{"formula": "IrAu3", "sg": "Pm-3m", "xc": "vdW-DF-cx", "remark": "without LO-TO splitting", "top optical phonon [cm-1]": 182}
{"formula": "VNb2", "sg": "P-3m1", "xc": "HSE06", "density of states within about 0.2 eV of the Fermi level [states/eV per atom]": 1.261}
{"formula": "TiSi5Mo2Ru4", "sg": "I4/mmm", "xc": "SevenNet-0 (machine-learned potential)", "energy of formation [eV/atom]": -0.7}
{"formula": "Ni2AuIn2", "sg": "P3m1", "xc": "PBEsol", "volume [Å³/atom]": 17}
{"formula": "K2PbSTe", "sg": "P2_1/m", "case": "+3.6% shear strain between [100] and [010]", "xc": "r²SCAN", "static permittivity": 9}
{"formula": "KCuC2", "sg": "P4/mmm", "xc": "PBEsol", "mean electron mass [m_e]": 0.53}
{"formula": "Mg2Zn2STe3", "sg": "Pmm2", "case": "+3% uniaxial strain along [100], other dimensions held", "xc": "r²SCAN", "lowest optical phonon at the zone centre (negative if imaginary) [cm⁻¹]": 47.80, "mean electronic relative permittivity": 5.975, "long-wavelength refractive index (mean over directions)": 2.444}
{"formula": "silicon tetrafluoride", "sg": "I-43m", "case": "at 6 GPa", "xc": "r2SCAN+D3(BJ)", "lowest optical phonon at the zone centre (negative if imaginary) [cm⁻¹]": 214.0}
{"formula": "CrWF6", "sg": "R-3", "xc": "HISS", "largest spin moment on one atom [μB]": 2.550}
{"formula": "WFe2", "sg": "Fd-3m", "xc": "optB86b-vdW", "calculated band gap [eV]": 0.0}
{"formula": "15R-silicon carbide", "case": "at 20 GPa", "xc": "PBEsol", "lowest optical phonon at the zone centre (negative if imaginary) [cm⁻¹]": 160.8, "mean electronic relative permittivity": 7.016, "long-wavelength refractive index (mean over directions)": 2.649, "birefringence (extraordinary less ordinary index)": 0.055, "experiment": "SiC (15-layer polytype, R3m): size of the birefringence 0.0474 (doped, at 584 nm, interference fringes in a prism); SiC (15R, R3m) at ambient pressure: electronic permittivity 6.52 (in the basal plane, 300 K), refractive index 2.687 (along c)"}
{"formula": "Ti3AuAl2", "sg": "P4/mmm", "xc": "PBEsol+DMFT", "largest lasting moment of a d shell in the paramagnet [μB]": 0.317, "largest instantaneous moment of a d shell [μB]": 1.686, "mass enhancement of the quasiparticles": 1.316}
{"formula": "Ca2Zn2SeTe3", "sg": "Cm", "xc": "PBEsol", "energy of formation [eV/atom]": -1.0}
{"formula": "SrO3", "sg": "Aea2", "case": "+1.5% shear strain between [100] and [010]", "xc": "WC", "calculated smallest direct gap [eV]": 2.081}
{"formula": "MgZnSe2", "sg": "P-4m2", "case": "+2.25% biaxial strain in the (001) plane", "xc": "PBEsol on HSE06 bands + spin-orbit coupling", "electron mobility at 300 K (mean over directions) [cm²/(V s)]": 415.2, "electron mobility at 300 K (in the strained plane, on average) [cm²/(V s)]": 417.0, "electron mobility at 300 K (normal to the strained plane) [cm²/(V s)]": 411.6, "hole mobility at 300 K (mean over directions) [cm²/(V s)]": 40.50, "hole mobility at 300 K (in the strained plane, on average) [cm²/(V s)]": 33.26, "hole mobility at 300 K (normal to the strained plane) [cm²/(V s)]": 54.97}
{"formula": "CuH2N", "sg": "P-42_1m", "xc": "r2SCAN+rVV10", "remark": "doubtful: it includes the strain energy of another functional's geometry", "energy of formation [eV/atom]": 0.1}